Calculated properties

ordered SrSe₀.₂₅Te₀.₇₅ [Cmmm] | DSH | calculated Eg (direct) 2.828 eV
SrBiO₃ [C2/m] | TASK | calculated Eg (direct) 1.505 eV
Lu₂SSe₂ [Immm], +1% uniaxial strain along [001] | DFT-HSE06 | calculated Eg (direct) 2.300 eV
CdSnO₃ [R32], on the lattice of ZnSnO3 | DFT (LDA) | calculated Eg (direct) 0.994 eV; vs measured: unstrained CdSnO3 (Pnma): optical gap 3.0 eV (at an unstated temperature)
ZnGeO3 [R-3c] | DFT-PBEsol | calculated Eg (direct) 1.768 eV
InSbTe₃ [Cmc2₁] | HSE06+D3 | calculated Eg (direct) 1.215 eV
C₁₅H₁₅N₃O₂ [P-1], at 2 GPa | PBEsol+D3(BJ) | calculated Eg (direct) 1.313 eV
TaVO₅ [Pmc2₁], on the lattice of TaNbO5 | WC | calculated Eg (direct) 1.640 eV
ordered In₁.₅Ga₀.₅Ge₂O₇ [R-3m] | DFT-r2SCAN | calculated Eg (direct) 1.963 eV
Ti₃Br₂Cl₄ [P3m1] | HSEsol | calculated Eg (direct) 0.937 eV
YZrNO₂ [I2₁2₁2₁], at 8 GPa | DFT-HSE06 | calculated Eg (direct) 4.082 eV | direction-averaged hole mass mh (harmonic mean) 1.010 m_0
GaSe [Pnnm] | GW (G0W0@r2SCAN) | calculated Eg (direct) 2.314 eV | median optical excitation energy 4.617 eV; vs measured: GaSe (P-6m2): smallest direct gap 2.13 eV (10 K, quoted from Cingolani 1988)
SnPbCd₂Br₄I₄ [P-1] | DFT (LDA) | calculated Eg (direct) 2.252 eV
chalcopyrite AgGaS2 [I-42d] | DFT-PBEsol (remark: doubtful: two programs disagree under PBEsol) | calculated Eg (direct) 0.953 eV; vs measured: band gap 2.7 eV (chalcopyrite, 298 K)
LiLa₂O₃H [Immm], +1.5% shear strain between [100] and [010] | DFT-HSE06 | calculated Eg (direct) 4.001 eV | direction-averaged hole mass mh (harmonic mean) 0.893 m_0 | strain energy Es 0.532 meV per atom | shear component of the stress tensor 0.955 GPa
C₁₂H₃₀I₄N₂ [C2/m], at 6 GPa | DFT-HSE06 | calculated Eg (direct) 2.819 eV
Cu₃Al₂GaSe₆ [C2], on the lattice of Cu3Al2InSe6 | HSE06+D3 | calculated Eg (direct) 1.443 eV
He [Im-3m] | evGW0@r2SCAN | calculated Eg (direct) 28.93 eV
Se [C2/c], at 4 GPa | HSEsol | calculated Eg (direct) 0.971 eV; vs measured: Se (P3221) at ambient pressure: smallest direct gap 1.95 eV (at an unstated temperature)
ZnInAlSeTe3 [P1] | AK13 | calculated Eg (direct) 2.075 eV
UBi₂O₆ [P-3m1] | r2SCAN+D4 | calculated Eg (direct) 1.994 eV
ordered Ba₀.₅Sr₀.₅Bi₂O₄ [Cm] | TASK | calculated Eg (direct) 3.900 eV
In₂Al₄P₃Sb₃ [P3m1], -1% biaxial strain in the (0001) plane | DFT-HSE06 | calculated Eg (direct) 0.289 eV
CdAs₂ [I4₁22], +1.6% biaxial strain in the (100) plane | HSEsol | calculated Eg (direct) 1.350 eV